Simulation summary

When Cd1 Li3 Ni4 Sc8 (I4/mmm) is calculated with r2SCAN, the volume is 18.7 Å³ per atom. When unstrained Ge2 N2 O1 (Cmc21) is measured, the volume is 13.68 Å³/atom (diffraction). When Ge2 N2 O1 (Cmc21) (under uniaxial strain of -1.5% in the [100] direction) is calculated with HSE06, the volume is 13.7 Å³ per atom. When Fe5Al3 (Cmmm) is calculated with PET-OMat-S (machine-learned potential), the shear modulus (Hill average) is 83.38 GPa, the Young's modulus (Hill average) is 208.2 GPa, the Poisson's ratio (Hill average) is 0.248, the longitudinal speed of sound in a polycrystal is 6.220 km/s, the transverse speed of sound in a polycrystal is 3.599 km/s and the elastic Debye temperature is 525.2 K. When Ca1 La2 Mg3 Pt4 (C222) is calculated with MACE-MPA-0 (machine-learned potential), the volume is 22.5 Å³ per atom. We ran PET-OMat-S (machine-learned potential) on Cu1 P2 Zr1 (P4/nmm) and found that its bulk modulus is 135 GPa. We ran HSE06 on Mn2 Se1 Te1 (P3m1) (in the Cd2SeTe lattice) and found that its net magnetic moment is 2.50 μB per atom. When Al3 Pd2 Y1 (P6/mmm) (in the UPd2Al3 lattice) is calculated with optB88-vdW+SOC, the density of states within about 0.2 eV of the Fermi level is 0.420 states/eV per atom. When As1 Ca1 P1 Rb2 Sr1 (Pm) (under uniaxial strain of +1.5% in the [100] direction) is calculated with HSE06, the mean electron effective mass is 0.24 electron masses. We ran LDA on double perovskite Ba2GdSbO6 and found that its largest spin moment on one atom is 6.862 μB. When TiZrN2 (C2/m) is calculated with r2SCAN, the density is 6.393 g/cm³, the mean distance to the nearest neighbour is 2.169 Å, the lattice constant a is 13.68 Å, the lattice constant b is 3.131 Å, the lattice constant c is 6.248 Å and the β of the conventional cell is 103.3 °. We ran TM on Au7 Cu1 Pd1 (P-31c) and found that its calculated band gap is 0.00 eV. When Ga4 Ni1 Pt2 Y1 (R-3m) is calculated with HSE06, the bulk modulus is 124 GPa. We ran MACE-MPA-0 (machine-learned potential) on BeHg3S2Te2 (R3m) (on the lattice of BeCd3S2Te2) and found that its shear modulus (Hill average) is 12.92 GPa, its Young's modulus (Hill average) is 35.65 GPa, its elastic constant C11 is 65.18 GPa, its elastic constant C12 is 35.94 GPa, its elastic constant C13 is 37.51 GPa and its elastic constant C33 is 100.8 GPa. When La3 Si2 Zn4 (P-62m) is calculated with HSE06, the lowest optical phonon at the zone centre (negative if imaginary) is 79.01 cm⁻¹. When Be1 Ca3 Ge6 (Pm) is calculated with r2SCAN, the density of states within about 0.2 eV of the Fermi level is 0.294 states/eV per atom. When Al4 Co2 Mn1 (R-3m) is calculated with PET-OMat-S (machine-learned potential), the volume is 13.5 Å³ per atom.